Formula, Space group, System, Functional, Calculated band-gap energy [eV], experiment
tetragonal Be1 C1 N2, #119, pressure: 2.5 GPa, evGW0@PBEsol, 6.33, -
rhombohedral Au1 Cl4 Li3, #160, -, vdW-DF2, 1.48, -
orthorhombic C1 N1 Nb1 Zr1, #51, -, HSE06, 0.00, -
Cd3HgZn2Te6, P3m1, at 0.5 GPa, vdW-DF-C09, 0.37, -
orthorhombic O4 Sr1 Y2, #63, in the SrSc2O4 lattice, HSE06, 4.58, unstrained O4 Sr1 Y2 (Pnma): band gap = 6.1 eV (vacuum-ultraviolet reflectance)
B3PAsSb, P3m1, at 8 GPa, sX-LDA, 0.64, -
rhombohedral Ba1 In2 O6 Sn1, #146, -, r2SCAN, 1.75, -
tetragonal Li3 O4 Re1, #121, -, HSE06, 2.13, -